First-principles data

Cs5AuO2Se (P4/mmm) / r2SCAN+D4 / static dielectric constant: 10.9
α-cristobalite GeO2 (P41212) / r2SCAN+D3(BJ)-ATM / static dielectric constant: 5.4; vs observed: GeO2 (P42/mnm): static permittivity = 14.5 (single crystal, in the basal plane, infrared reflectance)
CsK$_{2}$Cu$_{3}$As$_{2}$ (R$\bar{3}$m), at a pressure of 4 GPa / PBEsol (remark: doubtful) / static dielectric constant: 12.8
K$_{2}$ThCu$_{2}$S$_{4}$ (C2/m), ε$_{biax}$ = +1.5% in the (100) plane, all other strains zero / r2SCAN / static dielectric constant: 11.5
Na$_{2}$LaO$_{6}$I (R$\bar{3}$), ε$_{biax}$ = +2% in the (11$\bar{2}$0) plane, all other strains zero / r2SCAN / static dielectric constant: 18.3
GeSe$_{2}$O$_{6}$ (P2$_{1}$/c), ε$_{biax}$ = +1% in the (100) plane, all other strains zero / r2SCAN / static dielectric constant: 7.4
tolovkite (IrSbS) (P213) / r2SCAN+D3(BJ) / static dielectric constant: 18.6
ordered In$_{0.4}$Al$_{0.6}$P$_{0.2}$As$_{0.8}$ (I$\bar{4}$m2) / PBEsol (remark: doubtful) / static dielectric constant: 13.4
SrPdF$_{6}$ (Fm$\bar{3}$m) / r2SCAN / static dielectric constant: 4.2
Cs$_{2}$NaAlF$_{6}$ (Fm$\bar{3}$m) / r2SCAN / static dielectric constant: 6.8
CsRb3Pd2Te4 (C2) / PBEsol (remark: doubtful) / static dielectric constant: 11.1
ordered Na$_{1.5}$Li$_{0.5}$SrO$_{2}$ (Cm) / r2SCAN / static dielectric constant: 11.6
ordered Zn$_{0.75}$Cd$_{0.25}$S (P$\bar{4}$3m) / r2SCAN / static dielectric constant: 8.8
ceria (cerium(IV) oxide) (Fm$\bar{3}$m), +3% shear, axes [001] and [110] / PBEsol+D4 / static dielectric constant: 27.7; vs observed: unstrained CeO2 (Fm-3m): static permittivity = 21.2
Ba$_{3}$Hf$_{2}$ZrO$_{9}$ (Cmmm) / PBEsol / static dielectric constant: 54.7
SnZn4Se5 (I-4) / PBEsol / static dielectric constant: 12.7
ScZnAlO$_{4}$ (R3m) / PBEsol / static dielectric constant: 13.3
BeCdGe$_{2}$P$_{4}$ (I$\bar{4}$) / PBEsol (remark: doubtful) / static dielectric constant: 13.8
Na3WO3F3 (R3) / r2SCAN+D3(BJ)-ATM / static dielectric constant: 5.8
CaZnC$_{2}$N$_{4}$ (R$\bar{3}$m), 1/1 SL / PBEsol / static dielectric constant: 16.3
Mg4SeTe3 (R3m), -2.4% biaxial strain in the (0001) plane / PBEsol / static dielectric constant: 7.8
LaYO$_{2}$Se (I4mm) / PBEsol / static dielectric constant: 27.1
Hf3SiO8 (Immm) / r2SCAN (remark: doubtful: two programs disagree under PBEsol) / static dielectric constant: 33.8
strontium metaplumbate (R$\bar{3}$) / r2SCAN / static dielectric constant: 12.3